zinc telluride (P6_422) / PBEsol / lattice constant a 4.263 Å / lattice constant c 9.559 Å / density 6.390 g/cm³ / mean distance to the nearest neighbour 2.661 Å / shortest distance between two atoms 2.661 Å; vs observed: ZnTe (sphalerite type, F-43m): density 5.641 g/cm³ (298 K, X-ray diffraction)
D03-ordered triiron aluminide / SevenNet-l3i5 (machine-learned potential) / volume 12 Å³/atom
La2GaAl2As (Imm2), neutral As-on-Ga antisite, 30-atom cell, from the pure elements / r2SCAN / defect formation energy -0.2 eV
Cd4Se2STe (Pm) / HSE06 / calculated band gap 1.4 eV
Bi4AuSn4Cu (C2), (100) surface plane, film thickness 13.2 Å / PBEsol / density of states within about 0.2 eV of the Fermi level 0.454 states/eV per atom
BAl3N4 (Pm) / PET-OMAD-S (machine-learned potential) / energy of formation -1.3 eV/atom
Hf3Nb2Ga3 (P63/mcm), neutral Hf-on-Nb antisite, 32-atom cell / LDA / mean outward shift of the defect site's first shell of neighbours 0.026 Å / largest shift of a host atom 0.034 Å
ZrSSe (P3m1), sheet, 2 layers / LDA (remark: doubtful) / ionization energy 5.9 eV
Ge2Hf3SiN8 (Pm) / PBEsol / mean distance from Si to its 4 nearest neighbours 1.788 Å / mean distance from Hf to its 4 nearest neighbours 2.038 Å
Ca6Cu3Al19Sn2 (P2), far pair / MACE-MPA-0 (machine-learned potential) / interaction energy of the pair (negative for attraction) 0.342 eV
Nb2AsP (Imm2), (010) surface, 3.4 Å film / PBE / ionization energy 4.9 eV
GeSeS (Cc) / HSE06@PBE / calculated band gap 2.8 eV
PdAgCo2 (P2/m) / WC / net moment 1.0 μB/atom
GaAl5PAs5 (Pm), neutral As vacancy (site 2 of 5), 24-atom cell, from the pure elements / LDA (remark: doubtful: it includes the strain energy of another functional's geometry) / defect formation energy 4.1 eV
hafnium germanate (Cmmm), (100) surface plane, film thickness 9.8 Å / WC (remark: doubtful: it includes the strain energy of another functional's geometry) / surface energy 1.0 J/m2
AuYGe (P6_3mc), (11-20) surface plane, film thickness 6.7 Å / SCAN / density of states within about 0.2 eV of the Fermi level 0.563 states/eV per atom
B20 cobalt monogermanide, (001) surface plane, film thickness 6.9 Å / PBEsol / mean distance to the nearest neighbour 2.335 Å / distance between the film's outermost nuclei 5.438 Å / shortest distance between two atoms 2.299 Å
beta-AlGaO3 (C2/m) / PBE / mean distance from Al to its 4 nearest neighbours 1.905 Å / mean distance from Ga to its 4 nearest neighbours 1.864 Å
Cu2SeO5 (C2/m) / LDA (remark: doubtful: it includes the strain energy of another functional's geometry) / energy of formation -0.5 eV/atom
γ-copper(I) bromide (F-43m) / AM05 / bulk modulus 49 GPa; vs observed: bulk modulus 39 GPa (zincblende)
monoclinic zinc tungstate, (001) surface plane, film thickness 5.0 Å / SevenNet-l3i5 (machine-learned potential) / surface energy 0.7 J/m2
rock salt europium(II) sulfide / PBE+U / density of states within about 0.4 eV of the Fermi level 0.157 states/eV per atom / spin polarisation near the Fermi level 89.24 % / largest spin moment on one atom 6.842 μB
Sn2TiSSe5 (Cm), 2D form, 1-layer-thick film / LDA / calculated band gap 0.0 eV
TiMo3CN3 (P3m1), O substituting for C, 1 in 4 / PBE / density of states within about 0.4 eV of the Fermi level 0.367 states/eV per atom
ZrHf2S3Se3 (Cm), 2D form, 1-layer-thick film / LDA / ionization energy 5.9 eV
Pb2Mg (P-6m2), (11-20) surface plane, film thickness 6.9 Å / PBEsol / mean distance to the nearest neighbour 3.092 Å / distance between the film's outermost nuclei 4.723 Å / shortest distance between two atoms 3.049 Å
zirconium disulfide (P6_3/mmc), 2D form, 1-layer-thick film / vdW-DF / energy of formation -1.6 eV/atom
NbTa, (010)-oriented slab, thickness ≈ 14 Å, indexed as {110} in the underlying cubic cell, V substituted for the outermost Nb / PBEsol / density of states within about 0.2 eV of the Fermi level 1.503 states/eV per atom
BiSbSe2Te (P2/m) / HSE06@PBE / calculated band gap 0.7 eV; vs observed: BiSbSe2Te (alloy, R-3m): band gap 0.26 eV (5 K, onset of infrared transmittance)
IrMn3 (P6_3/mmc), (10-10) surface plane, film thickness 8.9 Å / PBE (remark: doubtful) / mean distance to the nearest neighbour 2.404 Å / distance between the film's outermost nuclei 7.331 Å / shortest distance between two atoms 2.339 Å
TiZrSi4 (F222), neutral Ti on the Zr site, supercell size: 36 atoms / PBEsol / density of states within about 0.4 eV of the Fermi level 0.357 states/eV per atom
SnSiO4 (P-42_1m), (100) surface plane, film thickness 4.5 Å / PBE / electron affinity 5.4 eV